Calculated properties

Formula  Space group  System  Theory  Remark  Result  measured
tetragonal Cu2InBSe4  I-4  -  DFT (r2SCAN)  without LO-TO splitting  ω_max(Γ) 518 cm⁻¹  -
trigonal V2SiMoC4  P3m1  (0001)-plane biaxial strain: -1.5%  hybrid DFT (HSE06)  -  V/N 11 Å³/atom  -
MgPb3Se3Te  R3m  -  DFT (PBEsol)  -  hole effective mass (harmonic mean over directions) 0.428 m_e; isotropic shear modulus μ (Hill approximation) 10.71 GPa; VRH Young's modulus 28.45 GPa; second-order elastic constant C11 64.11 GPa; second-order elastic constant C12 45.03 GPa  -
tetragonal gold indium gallium telluride (Au2InGaTe4)  I-42m  -  DFT (PBEsol)  -  bulk modulus 52 GPa  -
NiAs-type PtSn  -  (0001)-plane biaxial strain: +0.75%  HISS  -  V/N 20 Å³/atom  unstrained PtSn (P63/mmc): volume 19.81 Å³/atom (diffraction)
orthorhombic Ga3AlP2As2  Pmm2  under 1 GPa  DFT (PBEsol)  doubtful  mean electronic dielectric constant ε_∞ 11.01; isotropically averaged refractive index n(λ → ∞) 3.318  -
La2ScInN4  P4/mmm  -  DFT (PBEsol)  -  isotropic shear modulus μ (Hill approximation) 70.20 GPa; VRH Young's modulus 181.0 GPa; second-order elastic constant C11 211.3 GPa; second-order elastic constant C12 101.5 GPa; second-order elastic constant C13 104.9 GPa; second-order elastic constant C33 244.9 GPa  -
rhombohedral In5Al3N4Sb4  R3m  -  DFT (r2SCAN)  -  V/N 21 Å³/atom  -
orthorhombic rubidium copper hafnium sulfide (Rb2Cu2HfS4)  C222  ε_[001] = +3%, uniaxial  r2SCAN-L  -  E_strained − E_unstrained 4.056 meV per atom; tension-positive uniaxial stress 1.946 GPa  -
rhombohedral ordered In0.625Ga0.375P  R3m  -  BEEF-vdW  doubtful: it includes the strain energy of another functional's geometry  E_form -0.3 eV per atom  -
rhombohedral HgGa4As4S  R3m  -  hybrid DFT (HSE06)  -  E_form -0.4 eV per atom  -
monoclinic Zr2TaNbO8F2  P2  (001)-plane biaxial strain: +2.25%  DFT (PBEsol)  -  V/N 14 Å³/atom  -
trigonal W3MoS5Se3  P3m1  ε_[11-20] = +0.8%, uniaxial  HSE06+D3(BJ)  -  V/N 18 Å³/atom  -
tetragonal Ni-Ga-Al-In compound Ni6Ga4AlIn  I4/mmm  -  DFT (r2SCAN)  -  E_form -0.4 eV per atom  -
BeMn2O3  Imm2  -  DFT (r2SCAN)  not the ground state  V/N 11 Å³/atom  -
monoclinic lanthanum lutetium niobium oxide (LaLuNb2O8)  Cm  (001)-plane biaxial strain: +2%  vdW-DF-cx  -  theoretical direct gap E_g,dir 3.033 eV  -